| Formula | Symmetry | System | measured | Method | Remark | Result |
|---|---|---|---|---|---|---|
| trigonal MgSnN2 | P3m1 | - | - | PET-OMat-S (machine-learned potential) | - | Hill shear modulus 59.41 GPa; polycrystalline Young's modulus (Hill) 151.3 GPa; c11 208.0 GPa; c12 81.33 GPa; c13 58.09 GPa; c33 193.7 GPa |
| trigonal Al5BSb6 | P3m1 | - | - | LDA | - | mean atomic volume 26.5 Å³/atom |
| trigonal Cd2HgS2Se | P3m1 | - | - | PET-OMAD-S (machine-learned potential) | - | bulk modulus 56 GPa |
| orthorhombic PdS2 | Pbca | in the PdSe2 lattice | - | rVV10 | - | average nearest-neighbor distance 2.287 angstrom; avg. NN distance at the S site (4 neighbors) 2.548 angstrom |
| hcp Ag | P63/mmc | +1.5% biaxial strain in the (0001) plane | - | PET-OMat-S (machine-learned potential) | without LO-TO splitting | maximum zone-center phonon frequency (no LO-TO splitting) 161 cm⁻¹ |
| trigonal Ge2SbInTe5 | P3m1 | +2.4% biaxial (0001) strain at constant perpendicular cell length | - | r2SCAN+rVV10 | - | average nearest-neighbor distance 2.943 angstrom; shortest bond length from Sb to its first coordination sphere 2.996 angstrom; longest center-to-vertex distance in the Sb coordination polyhedron 3.250 angstrom |
| rhombohedral CoCu2Al | R3m | - | - | EAM (force field) | - | c44 24.16 GPa; Hill-averaged Poisson ratio 0.352; polycrystalline longitudinal sound velocity 4.271 km s⁻¹; polycrystalline transverse sound velocity 2.043 km s⁻¹; θD from the mean sound velocity 292.5 K |
| half-Heusler MgAuSn | F-43m | at 6 GPa | MgAuSn (F-43m) at ambient pressure: volume = 21.95 Å³/atom (diffraction) | r²SCAN | - | mean atomic volume 20.9 Å³/atom |